| formula | symmetry | system | functional | remark | result | experiment |
|---|---|---|---|---|---|---|
| C15 NbCr2 | Fd-3m | +1.2% uniaxial strain along [110] | PET-OMat-S (machine-learned potential) | - | atomic volume 14.0 Å³ per atom | unstrained NbCr2 (Fd-3m): volume = 14.13 Å³/atom (diffraction) |
| Si2Ta2TiZr | I4mm, no. 107 | - | HSEsol | - | calculated band-gap energy 0.00 eV | - |
| Ag2Al5Cu2In3 | Fmm2, no. 42 | - | PET-OMat-S (machine-learned potential) | - | formation energy -0.01 eV atom⁻¹ | - |
| As3Cd2NSi2 | C2, no. 5 | - | DFT-HSE06 | doubtful: it includes the strain energy of another functional's geometry | formation energy -0.20 eV atom⁻¹ | - |